When β-Nb<sub>2</sub>N is calculated with hybrid DFT (HSE06), the N(E) within ~0.4 eV of E<sub>F</sub> is 0.316 states/eV per atom.
When FeBiO4 (space group Cmmm) is calculated with PBEsol+U+SOC, the N(E) within ~0.4 eV of E<sub>F</sub> is 0.104 states/eV per atom, the maximum local spin moment is 4.384 μ_B and the max. abs. orbital moment on a single atom is 0.015 μ_B.
When TaW<sub>3</sub>Se<sub>7</sub>Te (space group P3m1) is calculated with DFT (LDA), the N(E) within ~0.4 eV of E<sub>F</sub> is 0.250 states/eV per atom.
When SnPt<sub>2</sub>S<sub>2</sub>Te<sub>4</sub> (space group C2/m) is calculated with rMS-RPBEl, the N(E) within ~0.4 eV of E<sub>F</sub> is 0.263 states/eV per atom.
We ran N12 on PtTeS (space group P3m1) and found that its N(E) within ~0.4 eV of E<sub>F</sub> is 0.298 states/eV per atom.
In experiments on MgV2O4 (Fd-3m), the ordered moment is 0.47 μB (for V, the component along c, at a low temperature, by neutron diffraction, on a single crystal). We ran PBEsol+SOC on spinel MgV<sub>2</sub>O<sub>4</sub> (space group Fd-3m) (+3% isotropic strain within the (001) plane) (remark: not the ground state) and found that its N(E) within ~0.4 eV of E<sub>F</sub> is 0.594 states/eV per atom, its maximum local spin moment is 1.781 μ_B and its max. abs. orbital moment on a single atom is 0.042 μ_B.
We ran r2SCAN+SOC on silver thallium selenide (AgTlSe<sub>2</sub>) (space group C2/m) and found that its N(E) within ~0.4 eV of E<sub>F</sub> is 0.494 states/eV per atom.
We ran SCAN on iron cobalt boride (FeCo<sub>3</sub>B<sub>2</sub>) (space group Fmm2) and found that its N(E) within ~0.4 eV of E<sub>F</sub> is 0.529 states/eV per atom, its spin polarisation near the Fermi level is -55.21 % and its maximum local spin moment is 2.721 μ_B.